Computed values

Within DFT-r2SCAN, MgCrO$_{4}$ (magnesium chromate) (Cmcm, No. 63) is found to have a volume of 12.1 Å³ per atom. Experimentally, MgCrO4 (Cmcm) has a volume of 11.78 Å³/atom (diffraction). elpasolite CLYC was studied in r2SCAN+rVV10, where its bulk modulus B equals 26 GPa. AlNi$_{5}$Fe$_{2}$ (P4/mmm, No. 123) was studied in PBEsol with spin-orbit coupling in second variation, where its PBEsol orbital moment on the atom with the largest magnetic moment equals 0.044 μ_B. Within DFT-HSE06, Bi$_{3}$SbS$_{6}$ (P2$_{1}$/m, No. 11) is found to have a computed E$_{g}$ of 1.51 eV.